With r²SCAN+rVV10, we obtain for orthorhombic MgSnN2 (Pna2_1) a volume per atom of 13.8 Å³/atom.
Calculations on tetragonal Sc2S (P4/nmm) with r²SCAN+rVV10 yield a volume per atom of 20.4 Å³/atom.
With r2SCAN, we obtain for rhombohedral Sc4C2Se (R-3m) a volume per atom of 17.1 Å³/atom.
With r2SCAN, we obtain for Nd2CuTe4 (P21) a volume per atom of 29.7 Å³/atom.
Calculations on tetragonal NdCuSb2 (P4/nmm) with r2SCAN yield a volume per atom of 24.1 Å³/atom. Experiment gives it a volume of 23.15 Å³/atom (diffraction).
Calculations on monoclinic Li4CrO5 (C2/c) with r²SCAN+rVV10 yield a volume per atom of 9.3 Å³/atom.
With r²SCAN+rVV10, we obtain for NiAs-type AuSn a volume per atom of 22.6 Å³/atom. In experiments on it, the volume is 22.35 Å³/atom (diffraction).
With r2SCAN, we obtain for orthorhombic La2RhSi (Amm2) a volume per atom of 25.1 Å³/atom.
With r²SCAN+rVV10, we obtain for orthorhombic La2AuIn3 (Pmm2) a volume per atom of 26.8 Å³/atom.
Calculations on Sr2Pd3As3 (Immm) with r2SCAN yield a volume per atom of 21.1 Å³/atom.
With r²SCAN+rVV10, we obtain for hexagonal ordered MoTe1.5Se0.5 (P-6m2) a volume per atom of 24.3 Å³/atom.
Calculations on trigonal FeCo5 (P-3m1) with revTPSS yield a volume per atom of 10.8 Å³/atom.
Calculations on rhombohedral MgCN2 (R-3m) with HSEsol yield a volume per atom of 10.7 Å³/atom.
With r2SCAN, we obtain for Ho2NiAs2 (P63/mmc) a volume per atom of 20.2 Å³/atom.
With HSE06+D3, we obtain for Cu2CdGeTe3Se (Cm) a volume per atom of 26.0 Å³/atom.
With r²SCAN+rVV10, we obtain for rhombohedral NaHf2(AsO4)3 (R-3c) a volume per atom of 15.3 Å³/atom.
With r2SCAN, we obtain for trigonal Au2InGaO4 (P-3m1) a volume per atom of 13.3 Å³/atom.
Calculations on triclinic Lu8CuGe3O20 (P1) with r2SCAN yield a volume per atom of 13.3 Å³/atom.
With r²SCAN+rVV10, we obtain for tetragonal Mn7GeN2 (P4/mmm) a volume per atom of 12.5 Å³/atom.
With r2SCAN, we obtain for tetragonal NbMo4Si3 (I4/mcm) a volume per atom of 14.5 Å³/atom.
Calculations on orthorhombic NiIn8Ga7Sb16 (Fmm2) with r²SCAN+rVV10 yield a volume per atom of 31.1 Å³/atom.
Calculations on ScMoO4 (P2/c) with r²SCAN+U yield a volume per atom of 11.3 Å³/atom.
Calculations on thiospinel CuCr2S4 with r2SCAN yield a volume per atom of 17.0 Å³/atom. Experiment gives it a volume of 16.86 Å³/atom (diffraction).
With HSE06+D3, we obtain for HgIn2SiAs4 (I-42m) a volume per atom of 25.1 Å³/atom.
Calculations on CuTa2S4 (P3m1) with r²SCAN+D4 yield a volume per atom of 17.7 Å³/atom.
With r2SCAN, we obtain for hexagonal ZrMoN2 (P-6m2) a volume per atom of 10.9 Å³/atom.
Calculations on monoclinic SbPO4 (P2_1/m) with vdW-DF-cx yield a volume per atom of 13.5 Å³/atom.
Calculations on triclinic CaBi6O4(PO4)4 (P-1) with r2SCAN yield a volume per atom of 13.5 Å³/atom. In the lab, it shows a volume of 13.41 Å³/atom (293 K, diffraction).
Calculations on trigonal Fe3AlSi2 (P-3m1) with r2SCAN yield a volume per atom of 10.5 Å³/atom.
Calculations on monoclinic PdAg2 (C2/m) with r2SCAN yield a volume per atom of 16.4 Å³/atom.
Calculations on tetragonal Mg23Zn8WTe32 (P-42m) with r²SCAN+rVV10 yield a volume per atom of 32.0 Å³/atom.
Calculations on GaSiO3 (P43212) with r2SCAN yield a volume per atom of 15.4 Å³/atom.